Simulation summary

crystal	symmetry	case	method	remark	result	measured
half-Heusler TaFeSb	F-43m	+1% biaxial strain in the (001) plane, other dimensions held	WC	-	directional harmonic mean hole mass ⟨1/mh*⟩⁻¹ 0.972 m_0; strain energy Es 4.437 meV atom⁻¹; average in-plane stress (σxx + σyy)/2 (tensile > 0) 4.370 GPa	-
FePd	Pm-3m, No. 221	at a pressure of 3 GPa	DFT (PBEsol)	not the ground state	cell length a 2.984 angstrom; mass per unit volume 10.14 g/cm³; avg. NN distance rNN 2.585 angstrom; shortest Fe–neighbor distance in the first coordination shell 2.585 angstrom; first-shell Fe bond distance (max.) 2.585 angstrom; volume change -1.549 %	-
SnSi3C4	Pmm2, No. 25	-	GFN1-xTB (tight binding)	-	lowest zone-centre optic mode frequency (negative when imaginary) 143.9 cm⁻¹	-
tetragonal PbTiO3	P4mm	-	DFT (PBE)	-	cell length a 3.842 angstrom; cell length c 4.761 angstrom; mass per unit volume 7.162 g/cm³; avg. NN distance rNN 1.993 angstrom; minimum distance from Pb to any other atom 2.488 angstrom	a = 3.904, c = 4.157 Å (295 K, experimental ambient value quoted from Joseph et al.), density 7.9 g/cm³ (single crystal)